First-principles data

[vdW-DF-cx] 4H-ZnS (space group P63mc): calculated minimum vertical band gap = 2.378 eV [experiment: band gap 3.85 eV (4H)]
[PW91] Cu2InScO4 (space group No. 164): calculated minimum vertical band gap = 0.966 eV
[r2SCAN+D3(BJ)] LuCuO2 (space group No. 166), at 1.5 GPa: calculated minimum vertical band gap = 3.010 eV
[GGA-PBE] ordered Sr0.5Ca0.5SnO3 (space group No. 123): calculated minimum vertical band gap = 2.279 eV
[HSE06] zinc-blende gallium arsenide: calculated minimum vertical band gap = 1.417 eV [experiment: band gap 1.43 eV (zincblende)]
[GW (G0W0@LDA)] zinc-blende magnesium telluride: calculated minimum vertical band gap = 3.377 eV [experiment: band gap 3.5 eV (quoted in the Experimental column of Table 1)]
[rSCAN] MgZn5Se6 (space group No. 8): calculated minimum vertical band gap = 1.863 eV
[r²SCAN] SnSiO4 (space group F-43m), on the lattice of TiSiO4: calculated minimum vertical band gap = 4.461 eV
[HSEsol] tetragonal lead titanate (space group No. 99), +0.8% biaxial strain in the (001) plane: calculated minimum vertical band gap = 3.247 eV
[PBE0@PBE] CdSnSi2O7 (space group C2): calculated minimum vertical band gap = 5.315 eV
[r²SCAN] RbAgO (space group No. 139), -1.5% biaxial strain in the (100) plane: calculated minimum vertical band gap = 1.834 eV
[LDA] Pb2TiSnO6 (space group No. 99): calculated minimum vertical band gap = 2.006 eV
[GLLB-SC] BaSrZnO3 (space group No. 44), at 3 GPa: calculated minimum vertical band gap = 2.986 eV
[LDA] indium monosulfide, 2D sheet: calculated minimum vertical band gap = 2.002 eV
[PW91] KTlCl2 (space group No. 164): calculated minimum vertical band gap = 3.688 eV
[HSE06@PBE] bayerite H3AlO3 (space group P21/c): calculated minimum vertical band gap = 7.463 eV
[GGA-PBE] Zr3SiO8 (space group C2/m), on the lattice of Ti3SiO8: calculated minimum vertical band gap = 3.133 eV
[HSE06@PBE] Ge5SiN8 (space group R-3m), +1% biaxial strain in the (10-10) plane: calculated minimum vertical band gap = 3.214 eV
[GGA-PBEsol] Tl2As2SnS6 (space group No. 147), +1.5% uniaxial strain along [0001]: calculated minimum vertical band gap = 1.122 eV [experiment: unstrained Tl2As2SnS6 (P-3): band gap 1.68 eV (powder, diffuse reflectance)]
[r²SCAN] titanium orthosilicate (space group No. 65), -2% biaxial strain in the (001) plane: calculated minimum vertical band gap = 1.532 eV
[rVV10] ordered W0.25Mo0.75O3 (space group No. 6): calculated minimum vertical band gap = 2.327 eV
[GLLB-SC] ordered Ga0.75Al0.25As (space group No. 121), +1.5% biaxial strain in the (100) plane, other dimensions held: calculated minimum vertical band gap = 1.193 eV [experiment: Ga0.75Al0.25As (alloy, F-43m): band gap 1.81 eV (film, 300 K, direct, reflectivity)]
[PBE+U] CuMgHBr2 (space group No. 10): calculated minimum vertical band gap = 2.971 eV
[GLLB-SC] paraelectric lithium niobate, at 4 GPa: calculated minimum vertical band gap = 5.116 eV [experiment: LiNbO3 (R3c) at ambient pressure: smallest direct gap 3.9 eV (single crystal, 298 K, direct transition)]
[HSE06@PBE] CsPbI3 (space group Pm-3m), on the lattice of CsPbBr3: calculated minimum vertical band gap = 0.602 eV
[GFN1-xTB (tight binding)] CaTi2O5 (space group Pmmn), at 5 GPa (remark: doubtful: it relaxed to a cell whose proportions differ from the given one's by over 8%): calculated minimum vertical band gap = 1.556 eV
[LDA] RuO4 (space group P-43n), at 2 GPa: calculated minimum vertical band gap = 2.214 eV
[HSE06] ZrSnS2Se2, 2D sheet (remark: doubtful: the gap is so narrow that the bands may be crossed or inverted): calculated minimum vertical band gap = 0.774 eV
[HSE06@PBE] CsAlSeTe (space group No. 69): calculated minimum vertical band gap = 3.005 eV
[PBE+D3] Mg5ZnO6 (space group C2/m), -2.4% biaxial strain in the (001) plane: calculated minimum vertical band gap = 4.007 eV
[mBJ] bismuth oxyfluoride (space group No. 57): calculated minimum vertical band gap = 4.688 eV [experiment: BiOF (P4/nmm): band gap 3.64 eV (optical gap)]
[PBE0@PBE] α-calcium fluoride, +1.5% uniaxial strain along [110]: calculated minimum vertical band gap = 10.44 eV [experiment: unstrained CaF2 (fluorite, Fm-3m): smallest direct gap 11.7 eV (single crystal, Γ15-Γ1 interband transition, above exciton peak, reflection spectra)]